Calculated properties

According to PBE+D3(BJ), As substituting for Se (site 2 of 3) in Ti2SSe3 (space group P3m1) (1 in 12) has a substitutional energy of 1.45 eV.

According to PET-MAD-S 1.6+D3(BJ) (machine-learned potential), a 2D slab of BiSbS2I2 (space group Pmc21) (number of layers: 1) has a cleavage energy of 0.47 J m-2.

According to PBE+D3(BJ), the (110) surface of fcc Ca (space group Fm-3m) (11.7 Å film) has a surface energy per unit area of 0.67 J m-2.

At the HSEsol level, a neutral v_In center in InAlPAs (space group R3m) (28-atom supercell) shows a calculated largest gap near E_F of 0.592 eV, a calculated gap between the highest occupied and lowest unoccupied levels of 0.000 eV, a net spin magnetization integrated over the cell of 1 μ_B and a maximum spin magnetic moment on a single atom of 0.108 μ_B.

At the DFT-r2SCAN level, fergusonite yttrium niobate (space group C2/c) shows an average volume per atom of 12.3 Å^3/atom. In experiments on it, the volume is 12.22 Å³/atom (diffraction).

According to HSE06@PBE, the (100) surface of CsAuO (space group Cmcm) (8.7 Å film) has a calculated band gap of 2.12 eV.

At the HSE06@PBE level, the (010) surface plane of InGaAl2P4 (space group Cm) (9.9 Å thin film) shows an IP of 5.94 eV.

At the DFT-r2SCAN level, ZrHfS2Se2 (space group P-3m1) shows a calculated largest gap near E_F of 0.418 eV and a calculated gap between the highest occupied and lowest unoccupied levels of 0.418 eV.

According to r2SCAN+D3(BJ), a neutral v_Se center in β-gold monoselenide (in the selenium-rich limit, using a cell of 36 atoms) (remark: doubtful: it includes the strain energy of another functional's geometry) has a formation energy E_f of 1.70 eV.

At the DFT (LDA) level, a neutral O_i center in hexagonal rhenium diboride (space group P63/mmc) (24-atom supercell) shows a D(E) averaged from about 0.4 eV below to about 0.4 eV above E_F of 0.195 states/eV per atom.

At the PET-OMAD-S (machine-learned potential) level, NiAs-type SnCu shows an average volume per atom of 18.2 Å^3/atom. When SnCu (P63/mmc) is measured, the volume is 19.33 Å³/atom (diffraction).

According to DFT (LDA), Se (selenium) (space group C2) (remark: doubtful: it relaxed to a cell whose proportions differ from the given one's by over 8%) has an average volume per atom of 23.1 Å^3/atom. Experiment gives Se (P21/c) a volume of 28.47 Å³/atom (173 K, diffraction).

At the DFT-r2SCAN level, MoN (molybdenum mononitride) (space group P63/mmc) shows a formation enthalpy of -0.50 eV/atom. Experimentally, MoN (phase not stated) has a formation enthalpy of -70 kJ/mol.

At the DFT (LDA) level, the (100) surface plane of NaMnP (space group P4/nmm) (9.4 Å thin film) (remark: doubtful: it includes the strain energy of another functional's geometry) shows a surface energy per unit area of 1.39 J m-2.

According to PET-OMat-S+D3(BJ) (machine-learned potential), Cd2AsBr (space group R3m) has a G_H of 8.36 GPa, a Young's modulus (Voigt–Reuss–Hill average) of 22.83 GPa, an elastic constant C11 of 63.82 GPa, an elastic constant C12 of 37.96 GPa, an elastic constant C13 of 11.90 GPa and an elastic constant C33 of 32.49 GPa.

At the rev-vdW-DF2 level, a Ta_Sr center in C15 SrPt2 (on 1 of 8 sublattice sites) shows a D(E) averaged from about 0.4 eV below to about 0.4 eV above E_F of 0.588 states/eV per atom.

According to SCAN, the (010) surface plane of AlH3 (alane) (space group Pnnm) (11.0 Å thin film) has an EA of 3.19 eV.

At the DFT-PBEsol level, Ce (cerium metal) (space group Fm-3m) shows a D(E) averaged from about 0.4 eV below to about 0.4 eV above E_F of 2.751 states/eV per atom.

At the DFT-PBE level, a neutral S vacancy in WHfS2Te2 (space group P-6m2) (24-atom cell) shows a D(E) averaged from about 0.4 eV below to about 0.4 eV above E_F of 0.321 states/eV per atom.

At the DFT (LDA) level, a neutral Ti-on-Cu antisite in TiCu (space group P4/nmm) (under -1.5% of biaxial strain in the (001) plane, 32-atom cell) shows a mean outward relaxation of the nearest neighbours around the defect of 0.023 Å and a largest displacement of a host atom of 0.079 Å.

At the DFT-r2SCAN level, a neutral N interstitial in Sc3InAl2N6 (space group P4mm) (48-atom cell) (remark: doubtful) shows a net spin magnetization integrated over the cell of 0.111 μ_B and a maximum spin magnetic moment on a single atom of 0.018 μ_B.

According to PET-MAD-S 1.6 (machine-learned potential), the (10-10) surface plane of wurtzite boron nitride (11.0 Å thin film) has a surface energy per unit area of 2.18 J m-2.

At the DFT (LDA) level, the (0001) surface of ScAu3 (space group P63/mmc) (4.8 Å film) (remark: doubtful: it includes the strain energy of another functional's geometry) shows a surface energy per unit area of 1.36 J m-2.

At the DFT-HSE06 level, AlIn2Ga3As6 (space group Cm) (remark: doubtful: it includes the strain energy of another functional's geometry) shows an InGaAs2–AlGaAs2 mixing energy (Cm endmembers as reference) of 8.426 meV/atom.

At the optB86b-vdW level, the (010) surface plane of PtGe2 (platinum digermanide) (space group Pnnm) (12.4 Å thin film) shows a vacuum work function of 4.73 eV.

According to WC, the (100) surface plane of CrTaO4 (chromium tantalate) (space group Pmn21) (4.5 Å thin film) has an IP of 5.18 eV.

At the DFT (LDA) level, the (010) surface of W2MoGeSi5 (space group Fmm2) (20.4 Å film) shows a calculated band gap of 0.00 eV.

At the MACE-MPA-0 (machine-learned potential) level, Ga4Al2P3Sb2As (space group Cm) shows an average volume per atom of 24.1 Å^3/atom.

At the LAK level, the (010) surface of InGaAlP3 (space group Cm) (8.0 Å film) shows an IP of 5.87 eV.

At the MACE-MPA-0 (machine-learned potential) level, Hf2S (dihafnium sulfide) (space group P63/mmc) shows an average volume per atom of 19.6 Å^3/atom.

At the DFT-r2SCAN level, blue gold (AuIn2) shows a lattice parameter a of 6.571 Å. Measurements on it find a = 6.5 Å (C1 (fluorite or antifluorite type)).

At the DFT-PBE level, a neutral Pd-on-Pt antisite in PtPdTe4 (space group P21/c) (24-atom cell, from the pure elements) (remark: doubtful: it includes the strain energy of another functional's geometry) shows a formation energy E_f of -0.23 eV.